First-principles data

As measured, bulk Si (Fd-3m) has a smallest direct gap of 3.4 eV (298 K, at Γ). With DFT-HSE06, we obtain for a (3 1 1)-oriented surface of diamond cubic silicon (No. 227) (slab thickness 16.4 Å, H-passivated) a calculated smallest valence-to-conduction band gap at the same k-point of 1.782 eV and a surface energy referenced to the bulk and molecular H2 of 0.356 J/m^2.

With r2SCAN-L, we obtain for monoclinic AsP5 (No. 8) a calculated smallest valence-to-conduction band gap at the same k-point of 0.468 eV.

With DFT-HSE06, we obtain for a (1 1 0)-oriented surface of tetragonal PbSr4S5 (No. 87) (20.0 Å slab) a calculated smallest valence-to-conduction band gap at the same k-point of 3.105 eV.

Calculations on a (11-20)-oriented surface of hexagonal ZnKP (No. 194) (6.1 Å slab) with DFT-HSE06 yield a calculated smallest valence-to-conduction band gap at the same k-point of 1.779 eV.

Calculations on tetragonal VTaO5 (No. 85) with sX-LDA yield a calculated smallest valence-to-conduction band gap at the same k-point of 3.120 eV.

With HSE03, we obtain for a (1 0 0)-oriented surface of orthorhombic Zn3HgCdSe5 (No. 44) (4.1 Å slab) a calculated smallest valence-to-conduction band gap at the same k-point of 2.410 eV.

With DFT-HSE06, we obtain for a (1 0 0)-oriented surface of tetragonal SnZrO4 (No. 119) (5.9 Å slab) a calculated smallest valence-to-conduction band gap at the same k-point of 4.134 eV.

Calculations on a (0 1 0)-oriented surface of monoclinic HgSbTeI (No. 8) (6.4 Å slab) with DFT-HSE06 yield a calculated smallest valence-to-conduction band gap at the same k-point of 1.560 eV.

With DFT-HSE06, we obtain for a (11-20)-oriented surface of rhombohedral AlAuS2 (No. 166) (12.3 Å slab) a calculated smallest valence-to-conduction band gap at the same k-point of 2.797 eV.

Calculations on monoclinic HfIn2Cl2Br4 (No. 12) with DFT-HSE06 yield a calculated smallest valence-to-conduction band gap at the same k-point of 3.824 eV.

With HSEsol, we obtain for a (0 1 0)-oriented surface of monoclinic Cd3S2Se (No. 9) (10.9 Å slab) a calculated smallest valence-to-conduction band gap at the same k-point of 2.180 eV.

Calculations on tetragonal InSc2N3 (No. 129) with DFT-PBEsol (remark: doubtful: the gap is so narrow that the bands may be crossed or inverted) yield a calculated smallest valence-to-conduction band gap at the same k-point of 0.163 eV.

Calculations on a (1 0 0)-oriented surface of tetragonal CdNa2SiSe4 (No. 121) (11.2 Å slab) with DFT-HSE06 yield a calculated smallest valence-to-conduction band gap at the same k-point of 3.007 eV.

Calculations on a (11-20)-oriented surface of rhombohedral TlAgO2 (No. 166) (3.4 Å slab) with r2SCAN+D4 yield a calculated smallest valence-to-conduction band gap at the same k-point of 1.075 eV.

With HISS, we obtain for the (111) surface of Cs2CeCl6 (Fm-3m) (6.1 Å film) a calculated smallest valence-to-conduction band gap at the same k-point of 4.042 eV.

Experiment gives AlGa3N4 (alloy, P63mc) a band gap of 3.95 eV (film, 106 nm, 300 K, spectroscopic ellipsometry). With DFT-HSE06, we obtain for a (11-20)-oriented surface of rhombohedral AlGa3N4 (No. 160) (7.9 Å slab) a calculated smallest valence-to-conduction band gap at the same k-point of 2.926 eV.